DFT results

- Pd (palladium): PBEsol density 12.15 g/cm³, mean distance to the nearest neighbour 2.740 Å, lattice constant a 3.875 Å, mean distance from the Pd site to its 12 nearest neighbours 2.740 Å; vs experiment: density 12.02 g/cm³ (cubic, 293 K), a = 3.888 Å (face-centred cubic, 300 K, x-ray diffraction)
- B2AlN3 in No. 156: PBEsol density 3.401 g/cm³, mean distance to the nearest neighbour 1.592 Å, lattice constant a 2.746 Å, lattice constant c 6.777 Å, mean distance from the B site to its 4 nearest neighbours 1.634 Å
- B2 PdBe in Pm-3m: PBEsol density 8.742 g/cm³, mean distance to the nearest neighbour 2.424 Å, lattice constant a 2.799 Å, mean distance from the Be site to its 8 nearest neighbours 2.424 Å; vs experiment: density 8.54 g/cm³ (X-ray density), a = 2.813 Å (CsCl type)
- SiSn in No. 166: PBEsol density 4.568 g/cm³, mean distance to the nearest neighbour 2.539 Å, lattice constant a 4.175 Å, lattice constant c 21.21 Å, mean distance from the Sn site to its 4 nearest neighbours 2.688 Å
- beta-brass (ZnCu) in Pm-3m: PBEsol density 8.699 g/cm³, mean distance to the nearest neighbour 2.519 Å, lattice constant a 2.909 Å, mean distance from the Zn site to its 8 nearest neighbours 2.519 Å; vs experiment: density 8.32 g/cm³ (zhanghengite, calculated from X-ray cell), a = 2.951 Å (CsCl type (B2))
- HfF2 in No. 139: r2SCAN density 9.887 g/cm³, mean distance to the nearest neighbour 2.292 Å, lattice constant a 3.939 Å, lattice constant c 4.688 Å, mean distance from the F site to its 6 nearest neighbours 2.309 Å
- zinc-blende AlP in F-43m, +1.6% uniaxial strain along [001]: PBEsol density 2.343 g/cm³, mean distance to the nearest neighbour 2.372 Å, shortest distance from Al to its first shell of neighbours 2.372 Å, longest distance from Al to its first shell of neighbours 2.372 Å, mean transverse strain -0.532 %; vs experiment: unstrained AlP (cubic, F-43m): density 2.4 g/cm³ (300 K)
- CdZnO2 in No. 141: r2SCAN density 7.525 g/cm³, mean distance to the nearest neighbour 2.096 Å, lattice constant a 4.580 Å, lattice constant c 8.829 Å, mean distance from the Cd site to its 6 nearest neighbours 2.326 Å
- InAlSb2 in No. 160: PBEsol density 5.019 g/cm³, mean distance to the nearest neighbour 2.706 Å, lattice constant a 4.484 Å, lattice constant c 21.97 Å, mean distance from the In site to its 4 nearest neighbours 2.792 Å
- MoGeC2 in No. 160: r2SCAN density 6.400 g/cm³, mean distance to the nearest neighbour 1.991 Å, lattice constant a 3.187 Å, lattice constant c 17.04 Å, mean distance from the Ge site to its 4 nearest neighbours 1.980 Å
- ZnTe (zinc telluride), -1% biaxial strain in the (110) plane: PBEsol density 5.811 g/cm³, mean distance to the nearest neighbour 2.612 Å, shortest distance from Te to its first shell of neighbours 2.612 Å, longest distance from Te to its first shell of neighbours 2.621 Å; vs experiment: unstrained ZnTe (F-43m): density 5.51 g/cm³ (300 K)
- cubic titania in No. 225: r2SCAN density 4.789 g/cm³, mean distance to the nearest neighbour 2.080 Å, lattice constant a 4.803 Å, shortest distance from Ti to another atom 2.080 Å; vs experiment: TiO2 (phase not stated): density 4.1 g/cm³
- Ti2TaNbC4 in No. 123: PBEsol density 8.270 g/cm³, mean distance to the nearest neighbour 2.175 Å, lattice constant a 3.099 Å, lattice constant c 8.733 Å, mean distance from the Ti site to its 6 nearest neighbours 2.189 Å
- NaCl-type potassium bromide: PBEsol density 2.804 g/cm³, mean distance to the nearest neighbour 3.279 Å, lattice constant a 6.557 Å, mean distance from the K site to its 6 nearest neighbours 3.279 Å; vs experiment: density 2.75 g/cm³ (cubic, specific gravity), a = 6.59 Å (rock salt, single crystal, X-ray diffraction)
- B2 TiRu in No. 221, -0.5% biaxial strain in the (001) plane: PBEsol density 8.811 g/cm³, mean distance to the nearest neighbour 2.632 Å, shortest distance from Ti to its first shell of neighbours 2.632 Å, longest distance from Ti to its first shell of neighbours 2.632 Å, strain normal to the (001) plane 0.327 %
- SbAl in No. 59: PBEsol density 5.302 g/cm³, mean distance to the nearest neighbour 2.786 Å, lattice constant a 3.779 Å, lattice constant b 3.852 Å, lattice constant c 6.401 Å, mean distance from the Sb site to its 12 nearest neighbours 3.384 Å; vs experiment: SbAl (zincblende, F-43m): density 4.23 g/cm³
- TaN in P-62m: PBEsol density 14.44 g/cm³, mean distance to the nearest neighbour 2.076 Å, lattice constant a 5.178 Å, lattice constant c 2.897 Å, shortest distance from Ta to another atom 2.037 Å; vs experiment: density 13800 kg/m³, or 13.8 g/cm³ (ε, hexagonal), a = 5.191, c = 2.906 Å (ε, hexagonal)
- NbAlN2 in No. 156: r2SCAN density 5.130 g/cm³, mean distance to the nearest neighbour 1.943 Å, lattice constant a 3.145 Å, lattice constant c 5.588 Å, mean distance from the Nb site to its 4 nearest neighbours 2.084 Å
- KTaO3 in Pm-3m, -0.75% biaxial strain in the (001) plane: PBEsol density 7.094 g/cm³, mean distance to the nearest neighbour 2.148 Å, shortest distance from Ta to its first shell of neighbours 1.980 Å, longest distance from Ta to its first shell of neighbours 2.000 Å, strain normal to the (001) plane 0.262 %; vs experiment: unstrained KTaO3 (perovskite type, Pm-3m): density 7.013 g/cm³ (X-ray cell volume)
- HfTiNi2Sn2 in P-4m2: PBEsol density 9.128 g/cm³, mean distance to the nearest neighbour 2.573 Å, mean distance from Hf to its 4 nearest neighbours 2.599 Å, mean distance from Ti to its 4 nearest neighbours 2.561 Å
- Al3PSb2 in No. 156: PBEsol density 3.757 g/cm³, mean distance to the nearest neighbour 2.516 Å, lattice constant a 4.194 Å, lattice constant c 10.31 Å, mean distance from the Sb site to its 4 nearest neighbours 2.626 Å
- Cu3Au-type NbIr3: PBEsol density 19.00 g/cm³, mean distance to the nearest neighbour 2.745 Å, lattice constant a 3.882 Å, mean distance from the Nb site to its 12 nearest neighbours 2.745 Å; vs experiment: density 18.8 g/cm³ (L12), a = 3.89 Å (diffraction)
- rock-salt yttrium monosulfide: PBEsol density 4.941 g/cm³, mean distance to the nearest neighbour 2.729 Å, lattice constant a 5.458 Å, mean distance from the Y site to its 6 nearest neighbours 2.729 Å; vs experiment: density 4.83 g/cm³, a = 5.496 Å (cubic)
- CaPd2Si2 in No. 139: r2SCAN density 5.900 g/cm³, mean distance to the nearest neighbour 2.576 Å, lattice constant a 4.195 Å, lattice constant c 9.886 Å, mean distance from the Si site to its 5 nearest neighbours 2.442 Å; vs experiment: a = 4.22, c = 9.77 Å
- SrCd2Sb2 in No. 164: PBEsol density 6.222 g/cm³, mean distance to the nearest neighbour 2.960 Å, lattice constant a 4.706 Å, lattice constant c 7.738 Å, mean distance from the Cd site to its 4 nearest neighbours 2.891 Å; vs experiment: a = 4.709, c = 7.822 Å (diffraction)
- CsCl-type ruthenium aluminide, -2% biaxial strain in the (001) plane: PBEsol density 8.236 g/cm³, mean distance to the nearest neighbour 2.560 Å, shortest distance from Al to its first shell of neighbours 2.560 Å, longest distance from Al to its first shell of neighbours 2.560 Å, strain normal to the (001) plane 1.987 %; vs experiment: unstrained RuAl (CsCl type (B2), Pm-3m): density 7.87 g/cm³ (theoretical density)
- BaCu2Se2 in I4/mmm: r2SCAN density 6.518 g/cm³, mean distance to the nearest neighbour 2.680 Å, lattice constant a 4.040 Å, lattice constant c 13.18 Å, mean distance from the Se site to its 4 nearest neighbours 2.504 Å; vs experiment: a = 4.04 Å
- antiperovskite Sc3InB: PBEsol density 4.335 g/cm³, mean distance to the nearest neighbour 2.511 Å, lattice constant a 4.638 Å, mean distance from the B site to its 6 nearest neighbours 2.319 Å; vs experiment: a = 4.56 Å (diffraction)
- B1 zirconium mononitride, +3.6% biaxial strain in the (001) plane: PBEsol density 6.999 g/cm³, mean distance to the nearest neighbour 2.245 Å, shortest distance from N to its first shell of neighbours 2.245 Å, longest distance from N to its first shell of neighbours 2.358 Å, strain normal to the (001) plane -1.366 %; vs experiment: unstrained ZrN (fcc, Fm-3m): density 7.09 g/cm³
- NaCl-type lithium iodide, -1% uniaxial strain along [001]: PBEsol density 4.351 g/cm³, mean distance to the nearest neighbour 2.921 Å, shortest distance from I to its first shell of neighbours 2.921 Å, longest distance from I to its first shell of neighbours 2.957 Å, mean transverse strain 0.233 %; vs experiment: unstrained LiI (cubic, Fm-3m): density 4.08 g/cm³
- AlGaNAs in Pmm2: PBEsol density 4.816 g/cm³, mean distance to the nearest neighbour 2.091 Å, lattice constant a 3.494 Å, lattice constant b 3.624 Å, lattice constant c 5.055 Å, mean distance from the Al site to its 2 nearest neighbours 1.959 Å
- Pd2Cd3 in No. 164: PBEsol density 9.495 g/cm³, mean distance to the nearest neighbour 2.725 Å, lattice constant a 4.504 Å, lattice constant c 5.476 Å, mean distance from the Cd site to its first shell of neighbours 2.931 Å